PET-OMat-S (machine-learned potential) predicts that Ga1 Li3 N2 (Ia-3) (biaxial ε∥ = -3%, (110) plane) has a cell volume per atom of 9 A^3/atom. As measured, unstrained Ga1 Li3 N2 (Ia-3) has a volume of 9.20 Å³/atom (diffraction).
PBEsol predicts that Ni2In-type Co2Ge has a density of electronic states g(E) within roughly 0.2 eV on either side of the Fermi level of 1.067 states/eV per atom.
PBEsol+DMFT predicts that Au2 Co1 Sn2 (P3m1) has a largest lasting magnetic moment of any d shell in the paramagnetic regime of 0.276 μB, a largest unscreened (instantaneous) d-shell local moment of 1.414 μB and a quasiparticle mass renormalisation of 1.414.
rSCAN gives HfSi (Fm-3m) a density of electronic states g(E) within roughly 0.2 eV on either side of the Fermi level of 0.244 states/eV per atom and a mean Fermi velocity ⟨vF⟩ of 4.702 10⁵ m/s.
PBEsol gives Al7 In1 P8 (P-3m1) a power reflection coefficient at 589 nm of 54.98 %, a RI at 589 nm of 5.224, an Im(ñ) at 589 nm of 2.771, a RI at 193 nm of 0.977 and an Im(ñ) at 193 nm of 3.015.
PET-OMat-S (machine-learned potential) gives Cl1 Eu1 H1 (P4/nmm) (under uniaxial strain of +1% in the [110] direction, other dimensions fixed) an elastic strain energy of 0.456 meV/atom and a uniaxial tensile stress (negative in compression) of 0.760 GPa.
HSE06 predicts that Al4 La1 Pd5 (P4/mmm) has a density of electronic states g(E) within roughly 0.2 eV on either side of the Fermi level of 0.295 states/eV per atom.
PBEsol+SOC predicts that Ag1 Fe1 S2 (P6_3/mmc) has a maximum spin magnetic moment on a single atom of 0.899 μB and a largest absolute orbital contribution to an atom's magnetic moment of 0.146 μB.
r2SCAN gives C15 CaPt2 (Fd-3m) a cell volume per atom of 19 A^3/atom.
SCAN+rVV10 predicts that Al1 Mn2 (P-62m) has a density of electronic states g(E) within roughly 0.2 eV on either side of the Fermi level of 0.713 states/eV per atom, a spin polarization near EF of -18.29 % and a maximum spin magnetic moment on a single atom of 3.005 μB.
PET-OMat-S+D3(BJ) (machine-learned potential) predicts that C4H8N2O2Se (P-1) (at a pressure of 1.5 GPa) has a cell volume per atom of 9 A^3/atom.
DD-r2SCANH predicts that Co2 Ge1 Nb2 Si1 (P-4m2) (under uniaxial strain of +2.4% in the [001] direction, other dimensions fixed) has a theoretical band gap Eg of 1.4 eV.